## ZrNb4VN6 [P3m1]
PET-OMat-S (machine-learned potential) results
lowest optical phonon at the zone centre (negative if imaginary): 74.96 cm⁻¹

## Sc2YN3 [I4/mmm]
DFT (PBE) results
remark: doubtful: it includes the strain energy of another functional's geometry
formation energy: -1.8 eV per atom

## Y2ZnO4 [R3m], -4.5% biaxial strain in the (11-20) plane
GW (G0W0@PBE) results
theoretical smallest direct gap: 3.776 eV

## Ba2TeSeO6 [Pm]
SevenNet-l3i5 (machine-learned potential) results
bulk modulus: 38 GPa

## Sr3ZrTi2O9 [P4/mmm], +2% biaxial strain in the (110) plane
DFT (PBEsol) results
volume: 13 Å³ per atom

## Ni4Cu3In7 [P3m1]
DFT (PBE) results
remark: doubtful: it includes the strain energy of another functional's geometry
formation energy: 0.2 eV per atom

## La2GeCl2 [R-3m]
r²SCAN+D3(BJ) results
volume: 31 Å³ per atom

## Ni2Ag3Cu2Ga [Pmmm], -3% biaxial strain in the (001) plane
DFT (PBE) results
lattice constant a: 3.705 Å
lattice constant b: 3.927 Å
lattice constant c: 7.645 Å
density: 9.520 g/cm³
mean distance to the nearest neighbour: 2.631 Å
shortest distance from Cu to its first shell of neighbours: 2.648 Å

## SnGe6Si [P3m1], -1.5% uniaxial strain along [0001]
PET-MAD-S 1.6 (machine-learned potential) results
volume: 24 Å³ per atom

## TaHfSi [P3212]
PET-OMat-S (machine-learned potential) results
bulk modulus: 154 GPa

## CoPt2NiSi4 [Pm]
DFT (r2SCAN) results
volume: 13 Å³ per atom

## CoFePt3Ni3 [P-4m2]
PET-OMat-S (machine-learned potential) results
volume: 13 Å³ per atom

## CsGeI2Br [Pmmm], -2% uniaxial strain along [100]
DFT (PBE) results
volume: 40 Å³ per atom

## strontiofluorite (strontium fluoride)
hybrid DFT (HSE06) results
theoretical smallest direct gap: 8.972 eV

## MgGePb2N4 [Fmm2]
DFT (r2SCAN) results
theoretical band gap: 0.0 eV

## In4GaP5 [Cm]
PET-OMat-S+D3(BJ) (machine-learned potential) results
remark: without LO-TO splitting
highest zone-center phonon: 356 cm⁻¹

## In2GaP3 [P3m1]
DFT (PBE) results
elastic constant C33: 129.4 GPa
elastic constant C44: 31.45 GPa
Poisson's ratio (Hill average): 0.265
Vickers hardness (empirical estimate): 5.337 GPa
longitudinal speed of sound in a polycrystal: 4.999 km/s
transverse speed of sound in a polycrystal: 2.828 km/s

## CdMgHg2STe3 [Amm2]
SCAN results
remark: doubtful: it includes the strain energy of another functional's geometry
formation energy: -0.5 eV per atom

## Zn2SbI [P3m1], on the lattice of Zn2AsI
PBE+D3(BJ) results
mean distance to the nearest neighbour: 2.541 Å
mean distance from the Sb site to its 4 nearest neighbours: 2.461 Å

## BaSnNb2O6 [P4/mmm]
MACE-MPA-0 (machine-learned potential) results
remark: without LO-TO splitting
highest zone-center phonon: 457 cm⁻¹

## AlB2As3 [Amm2]
MACE-MPA-0 (machine-learned potential) results
remark: doubtful: it includes the strain energy of another functional's geometry
formation energy: 0.4 eV per atom

## W5Ge3Si7 [Fmm2], +2% uniaxial strain along [100]
DFT (PBE) results
volume: 14 Å³ per atom

## B2 CoFe [Pm-3m], -2% biaxial strain in the (001) plane
DFT (PBE) results
density: 8.444 g/cm³
mean distance to the nearest neighbour: 2.449 Å
shortest distance from Fe to its first shell of neighbours: 2.449 Å
longest distance from Fe to its first shell of neighbours: 2.449 Å
strain normal to the (001) plane: 2.447 %
experimental value: unstrained CoFe (wairauite, Pm-3m): density 8.23 g/cm³ (calculated from X-ray cell)

## Na2ZnSiO4 [C2221]
MACE-MPA-0 (machine-learned potential) results
volume: 13 Å³ per atom
experimental value: Na2ZnSiO4 (Pc): volume 12.51 Å³/atom (diffraction)